FeS (No. 187), with the lattice vectors of TiS; GGA-PBEsol; elastic constant C12: 32.89 GPa; elastic constant C13: 20.18 GPa; elastic constant C33: 157.1 GPa; elastic constant C44: 25.56 GPa; largest spin moment on one atom: 2.685 μB; Poisson's ratio (Hill average): 0.236; vs experiment: unstrained FeS (P-62c): ordered moment 3.21 μB (for Fe)
TiAu<sub>2</sub>Zn (No. 123); GGA-PBEsol; elastic constant C12: 126.0 GPa; elastic constant C13: 134.9 GPa; elastic constant C33: 180.4 GPa; elastic constant C44: 78.22 GPa; largest spin moment on one atom: 0.623 μB; Poisson's ratio (Hill average): 0.369
Co<sub>3</sub>Bi (No. 139); GGA-PBEsol; elastic constant C12: 143.6 GPa; elastic constant C13: 148.4 GPa; elastic constant C33: 210.0 GPa; elastic constant C44: 73.34 GPa; largest spin moment on one atom: 1.247 μB; Poisson's ratio (Hill average): 0.344
RuCoCuAl (No. 99); GGA-PBEsol; elastic constant C12: 181.8 GPa; elastic constant C13: 180.5 GPa; elastic constant C33: 271.8 GPa; elastic constant C44: 151.1 GPa; largest spin moment on one atom: 1.063 μB; Poisson's ratio (Hill average): 0.319